Simulation summary

GaAlNAs (#156); TM; mean atomic volume: 16.4 A^3/atom
CrFeCoPb (F-43m); HSE06 hybrid DFT (remark: doubtful); mean atomic volume: 17.7 A^3/atom
BaIr2B2 (#70); r2SCAN+SOC; mean atomic volume: 16.1 A^3/atom
ordered Cd0.8Hg0.2S0.6Te0.4 (#160); HSE06 hybrid DFT; mean atomic volume: 29.3 A^3/atom
ordered GaP0.2As0.6Sb0.2 (#160); HSE12s; mean atomic volume: 23.5 A^3/atom
LaNi2Si2 (I4/mmm); HSE06 hybrid DFT; mean atomic volume: 16.2 A^3/atom
B2NP (#31); PET-OMAD-S (machine-learned potential); mean atomic volume: 8.5 A^3/atom
YSc2Al2N5 (#139); SevenNet-0 (machine-learned potential); mean atomic volume: 11.3 A^3/atom
Ti4N (#65); r2SCAN meta-GGA; mean atomic volume: 14.6 A^3/atom
Cs2MgI2Cl2 (#139), -1.5% uniaxial strain along [100]; HSE06 hybrid DFT; mean atomic volume: 37.9 A^3/atom
Ga3BP4 (#115), +1.5% biaxial strain in the (001) plane; HSE06 hybrid DFT; mean atomic volume: 18.3 A^3/atom
Zn3CoN (#123), -1% uniaxial strain along [001]; DFT (PBEsol); mean atomic volume: 12.3 A^3/atom
AgGaGeO4 (I-4); TPSS; mean atomic volume: 15.1 A^3/atom
Au2ZnSiTe4 (I-42m); BLYP+D3(BJ)-ATM; mean atomic volume: 29.3 A^3/atom
Al2SSeTe (#8); DFT-LDA; mean atomic volume: 25.1 A^3/atom
zircon LuVO4; DFT (PBEsol); mean atomic volume: 12.6 A^3/atom [expt.: volume 12.80 Å³/atom (298 K, diffraction)]
AuGaSSe (#24); OFR2; mean atomic volume: 22.3 A^3/atom
Hf2TiMnAl3 (#183), +2% uniaxial strain along [11-20]; r2SCAN meta-GGA (remark: doubtful); mean atomic volume: 17.5 A^3/atom
Ge2C (I-4m2); MS-B86bl; mean atomic volume: 15.2 A^3/atom
Sr2SnS4 (#11); HSE06 hybrid DFT; mean atomic volume: 27.4 A^3/atom [expt.: Sr2SnS4 (Ama2): volume 26.61 Å³/atom (diffraction)]
ordered Zn0.5Cd0.5Te (#8); revPBE0; mean atomic volume: 32.6 A^3/atom
Sc4SnB2Se (#187); r2SCAN+SOC; mean atomic volume: 18.7 A^3/atom
L12 Pt3In, +0.75% uniaxial strain along [111]; optB88-vdW; mean atomic volume: 16.9 A^3/atom [expt.: unstrained Pt3In (Pm-3m): volume 15.86 Å³/atom (diffraction)]
CdPbTe2 (#160); MACE-MPA-0 (machine-learned potential); mean atomic volume: 42.2 A^3/atom
DyNi2O6 (P-31m); r2SCAN meta-GGA; mean atomic volume: 10.6 A^3/atom
InGa2BSb4 (Pm), +3% biaxial strain in the (001) plane; HSE06 hybrid DFT; mean atomic volume: 28.6 A^3/atom
KCaI3 (#63); r2SCAN meta-GGA; mean atomic volume: 40.7 A^3/atom
Ta5Al (#65); EAM (force field) (remark: doubtful: it relaxed to a cell whose proportions differ from the given one's by over 8%); mean atomic volume: 18.2 A^3/atom
ordered W0.75Mo0.25 (#225); HISS; mean atomic volume: 15.6 A^3/atom
Nd3PbN (Pm-3m); DFT (PBEsol); mean atomic volume: 23.5 A^3/atom
chalcopyrite ZnSiSb2, -0.5% biaxial strain in the (100) plane; optB88-vdW; mean atomic volume: 28.2 A^3/atom
NaGaTe2 (#115); HSE06 hybrid DFT; mean atomic volume: 34.3 A^3/atom